formula  space group  method  cell volume per atom [Å³/atom]  measured
SnIrLa  #189  r2SCAN  23.1  -
RbNaAg2H4  I-4  r2SCAN  15.3  -
EuThN2  R-3m  r2SCAN  17.4  -
GaKI2  #63  r²SCAN+rVV10  37.6  -
Zn3Te2I2  #122  r²SCAN+rVV10  31.6  -
Cu2MgTe2  P-3m1  r2SCAN  21.8  -
CaMgF4  I41/a  r2SCAN  12.4  -
AcRh  Cmcm  PBE  26.2  -
UO2Br2  R-3m  r²SCAN+rVV10  22.1  -
barium tetraborate  #31  r2SCAN  8.9  -
PdS6Cl2  #64  vdW-DF3-opt2  22.7  -
Sn2NiLa  #63  r2SCAN  23.6  -
thorium nitride iodide  #129  r²SCAN+rVV10  26.1  -
dolomite CaMg(CO3)2  R-3  r²SCAN+rVV10  10.5  volume 10.72 Å³/atom (diffraction)
LiGe2N3  C2/m  r2SCAN  9.0  -
TaRh2B  Pnma  r2SCAN  12.6  -
Li2MgTi2N4  P-4m2  r2SCAN  11.0  -
cadmium pyrophosphate  #12  r²SCAN+rVV10  12.3  Cd2P2O7 (P-1): volume 12.12 Å³/atom (292 K, diffraction)
CeRh3B2  P6/mmm  r2SCAN  13.3  volume 13.34 Å³/atom (diffraction)
LuNaO2  #186  r2SCAN  13.3  -
Sr2BiInO6  R-3  r2SCAN  14.2  -
ScAc2SiAs  #129  r2SCAN  30.6  -
rocksalt niobium monocarbide  #225  r²SCAN+rVV10  11.2  volume 11.16 Å³/atom (diffraction)
RhTeCl  #164  r²SCAN+rVV10  23.3  -